DFT results

Crystal  Space group  Case  Method  Remark  Electron work function [eV]  lab value
TiTaCN  R3m  (11-20) surface, 9.2 Å film  GGA-PBE  -  3.30  -
Au3Bi  Pmmn  (100) face, 9.3-Å-thick slab  RPBE  -  4.51  -
ZnSiN2  R-3m  (11-20) face, 4.2-Å-thick slab  LDA  -  4.65  -
Mo  Im-3m  (001) face, 11.0-Å-thick slab  GGA-PBEsol  -  4.02  work function 4.4 eV (single crystal, (001) face)
PdNiGaAs  Pmn21  (100) face, 5.2-Å-thick slab  GGA-PBEsol  -  4.60  -
FeNiB2  Amm2  (010) face, 8.6-Å-thick slab  GGA-PBEsol  -  4.79  -
Au5Ag  C2/m  (110) face, 10.9-Å-thick slab  GGA-PBEsol  -  4.96  -
HfTe2  P-3m1  sheet, 2 layers  PBE+D3(BJ)  -  4.75  -
GaSb  I-4m2  (100) surface, 21.8 Å film  LDA  -  4.42  GaSb (F-43m): work function 4 eV (single crystal, (100) face, p-type)
CrNbC2  P-6m2  (11-20) face, 7.3-Å-thick slab  r²SCAN  doubtful  3.86  -
V2CB  -  thin film exposing the (110) face, t_film ≈ 8 Å, surface ∥ parent {100}_cubic, outermost V → Nb  LDA  -  4.43  -
RhPd  R-3m  (10-11) face, 7.0-Å-thick slab  GGA-PBEsol  -  5.10  -
TiAg  P4/nmm  (100) face, 5.7-Å-thick slab  GGA-PBE  -  3.65  -
C  Fmmm  sheet, 3 layers  HSE  doubtful  4.34  C (monolayer graphene, P63/mmc): work function 4.62 eV (monolayer, photoemission low kinetic energy cutoff)
Hg2AsI  R3m  two-dimensional crystal, 2-layer  r2SCAN+D4  doubtful  3.61  -
rock-salt SnSe  -  (110) face, 6.3-Å-thick slab  GGA-PBEsol  -  4.16  SnSe (Pnma): work function 3.9 eV
ordered Si2.5Ge1.5C  I-4m2  (100) face, 7.1-Å-thick slab  rev-vdW-DF2  -  4.76  -
bcc In  -  (110) face, 10.5-Å-thick slab  LDA  -  4.12  In (I4/mmm): work function 4.15 eV (polycrystal)
Tl2BiSbSe4  C2/m  (010) face, 10.5-Å-thick slab  LDA  -  4.51  -
TiMoSi4  F222  (110) face, 6.1-Å-thick slab  PW91  -  4.10  -
CSi3  R3m  (11-20) surface, 5.1 Å film  GGA-PBEsol  -  4.94  -
Ta2NbN3  Imm2  (010) surface, 4.5 Å film  PW91  -  4.02  -
HfMoN2  P-6m2  (11-20) face, 5.9-Å-thick slab  GGA-PBE  -  3.94  -
HfSSe  -  neutral V_Se center in a sheet, supercell size: 36 atoms  LDA  -  5.11  -
KHg2  Imma  (110) face, 6.7-Å-thick slab  GGA-PBE  -  2.82  -
Pd  Fm-3m  (001) surface, 5.8 Å film  GGA-PBEsol  -  5.25  Pd (Fm-3m): work function 5.1 eV (approximate value, as contact metal)
GeSe  -  Tl_Ge center in a sheet, 5.56% Tl doping  GGA-PBE  doubtful  4.42  -
CrSi2  I4/mmm  (110) face, 8.7-Å-thick slab  GGA-PBE  doubtful  4.27  CrSi2 (P6222): work function 3.9 eV (approximate mid-value of reported values)
Pd4Ni2Si3  Amm2  (010) surface, 5.3 Å film  r²SCAN  -  4.71  -
ordered Mg0.6Zn0.4O  C2/m  (100) face, 12.9-Å-thick slab  LDA  -  5.09  -
PtCuAl4  Cmme  (110) face, 8.9-Å-thick slab  r²SCAN  -  4.56  -
Sn4Ge3  C2/m  (001) face, 18.5-Å-thick slab  r²SCAN  -  4.27  -